NdCu3S3 in R-3, no. 148 | HSE06 | volume: 18.7 Å³/atom
Zn3In2Te6 in C2, no. 5 | r²SCAN+U | volume: 32.3 Å³/atom
Cr2TiO5 in Cmcm, no. 63 | r²SCAN+U | volume: 11.1 Å³/atom
InTa3O9 in P21/m, no. 11 | r²SCAN+rVV10 | volume: 11.9 Å³/atom
Sc2TiO5 in Cmc21, no. 36 | r²SCAN+rVV10 | volume: 12.4 Å³/atom
GaVO4 in I-4, no. 82 | r2SCAN | volume: 19.4 Å³/atom
TiVO4 in Cmmm | r²SCAN+U | volume: 10.1 Å³/atom
α-V4As3 in Cmcm | r2SCAN | volume: 15.3 Å³/atom; vs experiment: V4As3 (C2/m): volume 15.09 Å³/atom (diffraction)
NaAs in P21/c, no. 14 | r2SCAN | volume: 23.4 Å³/atom
HfZrSb in I4/mmm | r2SCAN | volume: 22.3 Å³/atom
CaAl2As2O7 in R32 | HSE06 | volume: 14.6 Å³/atom
Bi2VO5 in Ama2, no. 40 | r²SCAN+U | volume: 14.0 Å³/atom
Ba2S3 in I41md, no. 109 | r²SCAN+U+rVV10 | volume: 28.5 Å³/atom
tetragonal double perovskite Sr2CdWO6 | r2SCAN | volume: 13.6 Å³/atom
Bi6SnO12 in R-3, no. 148 | r2SCAN | volume: 15.1 Å³/atom
HfRhZn in Cmcm, no. 63 | r²SCAN+rVV10 | volume: 16.3 Å³/atom
Mg13Ir3 in R-3c, no. 167 | r2SCAN | volume: 19.4 Å³/atom; vs experiment: volume 19.68 Å³/atom (diffraction)
Ba6Ga3O in Cmc21, no. 36 | r2SCAN | volume: 40.4 Å³/atom
bixbyite In2O3 | r2SCAN | volume: 13.1 Å³/atom; vs experiment: volume 12.94 Å³/atom (diffraction)
Y2Ni12P7 in P-6, no. 174 | r²SCAN+rVV10 | volume: 12.1 Å³/atom
ZrMoP in P-62m | r2SCAN | volume: 16.0 Å³/atom
SnSb2O5 in Pnma | r²SCAN+rVV10 | volume: 15.2 Å³/atom
MgScAlO4 in R3m, no. 160 | r2SCAN | volume: 10.8 Å³/atom
CuMnCl3 in R-3, no. 148 | r²SCAN+U+rVV10 | volume: 20.9 Å³/atom
Ti8C5 in R-3m, no. 166 | r2SCAN | volume: 12.4 Å³/atom
ordered YMg0.5Zn1.5 in P-3m1, no. 164 | r2SCAN | volume: 20.7 Å³/atom
KSrVO4 in Pnma, no. 62 | r²SCAN+rVV10 | volume: 15.1 Å³/atom; vs experiment: volume 15.30 Å³/atom (diffraction)
Sn4GeTe4Se in R3m | r²SCAN+rVV10 | volume: 30.0 Å³/atom
YHf2B6 in P6/mmm, no. 191 | r2SCAN | volume: 10.6 Å³/atom
V2Ru3Si in P-3m1 | r2SCAN | volume: 13.0 Å³/atom
Au3AsSe4 in Pmn21, no. 31 | r²SCAN+rVV10 | volume: 26.2 Å³/atom
Ba2GeSe in Cmcm, no. 63 | r²SCAN+rVV10 | volume: 35.0 Å³/atom